compound, symmetry, case, functional, remark, result, measured
Nb4Tl2O11(1 0 0) surface, P21/m, against: water, "band alignment (HSE06, as a correction to r2SCAN)", -, HER driving force of conduction-band electrons at pH 7 from HSE06 1.15 eV; band-edge overpotential for oxygen evolution χ(O₂) at pH 7 (HSE06) 0.96 eV; HSE06 minimum band-edge margin for overall water splitting at neutral pH 0.96 eV, -
AlMgRb2Ge2, P-4m2, -, PBEsol, -, bulk modulus K 17 GPa, -
Hf11N12, R-3m, (0001) surface, r2SCAN, -, workfunction 6.8 eV, -
ErNiSn, P63mc, -, r2SCAN, -, mean atomic volume 20 Å3/atom, ErNiSn (Pnma): volume 19.88 Å³/atom (diffraction)
Pt2PbSrO6, P21/m, -, r2SCAN, -, D_calc 9.16 g/cc; formation energy ΔEcp relative to the most competing phases 85 meV atom⁻¹; energy of cohesion 4.55 eV per atom, -
AgZnAlTe3, Cm, interstitial H, "r2SCAN+rVV10, against HSE06's band edges", -, donor level below the CBM 1.20 eV; acceptor level above the VBM 0.36 eV; deepest defect level measured from the nearest band edge 0.36 eV; formation energy of interstitial H⁺ with the Fermi level at the valence band maximum 1.27 eV, -
OsPtP8F24(21-31) surface, R3m, -, r2SCAN+rVV10, -, γ_surf 0.1 J m⁻², -
orthorhombic VPrO3, -, -, r2SCAN+U, 4f moments left out, maximum local magnetic moment 1.48 μ_B; saturation magnetic polarisation Js 0.00 T; magnetic energy difference ΔE = E_other − EFM (lowest-energy other order) -19 meV per magnetic atom, -
Zr4GaN4, R3m, -, r2SCAN, -, bulk modulus K 212 GPa, -
InCa4TlLi2O8(1 0 1) surface, Cmmm, -, r2SCAN+rVV10, the crystal distorts in a learned potential, semilocal electron affinity χ = E_vac − EC 2.63 eV; semilocal IP 4.50 eV, -
Ru8Gd2CsSi4As4, P4/mmm, -, r2SCAN, the magnetic order is undecided, maximum local magnetic moment 7.06 μ_B; saturation magnetic polarisation Js 0.00 T; spin polarization ratio at the Fermi energy (absolute value) 0.00 %; magnetic energy difference ΔE = E_other − EFM (lowest-energy other order) -2 meV per magnetic atom, -
AlGaLiSbO6, Pna21, -, r2SCAN+rVV10, -, "energy of the next band above the CBM at the same k-point, relative to the CBM 1.82 eV; minimum energy spacing between the highest and second-highest valence bands near the band edge 0.00 eV; hole effective mass in the lightest direction 5.57 mₑ; largest principal effective mass of holes 23.02 mₑ; energy separation between the VBM and the opposite-spin valence band edge 0.00 eV; separation ΔE between the top valence band and the next lower band at the hole band edge 0.14 eV", -
Fe5Ti3Ge2, R-3m, -, r2SCAN, -, magnetic moment 0.0 μ_B/atom, -
Na2ThMoO6, Pna21, -, HSE06, -, theoretical band-gap energy 4.3 eV, -
lithium orthoniobate, I-43m, -, r2SCAN, -, EST (electron) 0.64 eV; depth of the electron polaron state below the conduction band minimum 1.83 eV; E_CBM − E_level for an electron self-trapped on niobium 1.83 eV, -
CaHgSn, P63mc, (0001) surface, r2SCAN, -, γ_surf 0.7 J m⁻², -